Computed values

| Crystal | Space group | Theory | Remark | Result | expt. |
|---|---|---|---|---|---|
| CoSb3 | Im-3 | PBE0 | - | cell volume per atom 22.8 Å³ per atom | volume 23.05 Å³/atom (diffraction) |
| Cu12S13Sb4 | I-43m | DFT (PBEsol) | - | cell volume per atom 18.2 Å³ per atom | volume 19.00 Å³/atom (295 K, diffraction) |
| rutile F2Fe | P4_2/mnm | PBE0 | - | cell volume per atom 12.3 Å³ per atom | volume 12.17 Å³/atom (diffraction) |
| wurtzite-stannite Cu2CdGeS4 | Pmn21 | revPBE+D3 | - | cell volume per atom 19.3 Å³ per atom | volume 19.85 Å³/atom (diffraction) |
| Cs2HgSe2 | Pbam | PBE0 | - | cell volume per atom 42.7 Å³ per atom | volume 39.83 Å³/atom (100 K, diffraction) |
| B2 NiGa | Pm-3m | BLYP | - | lattice parameter a 2.976 Å | a = 2.87 Å (B2) |
| HoPO4 | I41/amd | rev-vdW-DF2 | 4f levels left out | computed E_gap 5.99 eV | - |
| AgCs2F4 | Cmce | RPBE | - | spin moment per Ag atom 0.50 Bohr magnetons | - |